## WPF [P-6m2], external pressure of 1 GPa
PBE+D3(BJ) results
volume: 14.4 Å³ per atom

## GeSiCSn [P3m1]
rev-vdW-DF2 results
volume: 18.1 Å³ per atom

## Sc2VN3 [P-3m1], +2.4% uniaxial strain parallel to [11-20]
PET-OMAD-S (machine-learned potential) results
volume: 10.2 Å³ per atom

## rock-salt stannous telluride
SevenNet-l3i5 (machine-learned potential) results
volume: 33.0 Å³ per atom
observed: volume = 31.11 Å³/atom (diffraction)

## cubic Laves phase CaRh2
PET-OMat-S (machine-learned potential) results
volume: 18.0 Å³ per atom

## Cd2Zn3S3Se2 [R3m]
DFT (LDA) results
volume: 22.0 Å³ per atom

## germanium [R-3], external pressure of 8 GPa
CHGNet 0.3.0 (machine-learned potential) results
volume: 18.7 Å³ per atom
observed: Ge (Fd-3m) at ambient pressure: volume = 22.63 Å³/atom (298 K, diffraction)

## PbSnCl6 [Pmma]
rVV10 results
volume: 29.0 Å³ per atom

## TiIn3O6 [R3]
SevenNet-l3i5 (machine-learned potential) results
volume: 12.8 Å³ per atom

## thallium antimony ditelluride [R-3m]
DFT-PBEsol results
volume: 32.7 Å³ per atom
observed: volume = 32.93 Å³/atom (diffraction)

## Zn2SSe [R3m]
optB86b-vdW+U results
volume: 20.5 Å³ per atom

## InGaN2 [R-3m]
DFT-PBEsol results
volume: 11.0 Å³ per atom

## spinel zinc indate, (001) biaxial strain, ε = -0.5%
DFT-PBE results
volume: 13.2 Å³ per atom

## Pt3PdGe2Si2 [Pm], external pressure of 2 GPa
DFT (LDA) results
volume: 15.0 Å³ per atom

## CdZnO2 [P3m1]
DFT (LDA) results
volume: 13.4 Å³ per atom

## ScGe2SbTe5 [P3m1], +0.8% uniaxial strain parallel to [1-100]
rev-vdW-DF2 results
volume: 29.3 Å³ per atom

## scheelite-type hafnium(IV) silicate
DFT (LDA) results
volume: 9.4 Å³ per atom
observed: HfSiO4 (I41/amd): volume = 10.73 Å³/atom (diffraction)

## Cd3Mg5S8 [P3m1]
PET-MAD-S 1.6 (machine-learned potential) results
volume: 23.7 Å³ per atom

## Mo6GaAs [Pm-3], -2% biaxial strain in the (001) plane
DFT-PBE results
volume: 14.9 Å³ per atom

## ZrTi3Si4 [Pm]
DFT-PBEsol results
volume: 15.3 Å³ per atom

## TiReS2Se2 [P-6m2]
PBE+D3(BJ) results
volume: 19.2 Å³ per atom

## zinc-blende germanium carbide [F-43m]
DFT-PBEsol results
volume: 11.9 Å³ per atom

## In5PSb4 [R3m]
DFT-PBE results
volume: 34.4 Å³ per atom

## YScN2 [P-4m2]
DFT-PBEsol results
volume: 15.9 Å³ per atom

## Hg5Se4Te [I-4m2]
r2SCAN+rVV10 results
volume: 30.3 Å³ per atom

## Ti2CN [Cmmm]
DFT-PBE results
volume: 9.9 Å³ per atom

## Cu2ZnSnO4 [P-3m1], +2.25% biaxial strain in the (0001) plane
rigid-ion Morse (force field) results
volume: 13.7 Å³ per atom

## BaCaNb2O6 [P4/mmm], external pressure of 10 GPa
DFT-r2SCAN results
volume: 12.6 Å³ per atom

## Ag4AsI [I4/mmm]
DFT (LDA) results
volume: 21.3 Å³ per atom

## AgCu2Sn [Amm2], +0.75% biaxial strain in the (100) plane
optB88-vdW results
volume: 16.5 Å³ per atom

## BaSrTiZrO6 [Pmmm]
DFT-r2SCAN results
volume: 13.4 Å³ per atom

## TaZrSe4 [P2/m]
PBE+D3(BJ) results
volume: 22.4 Å³ per atom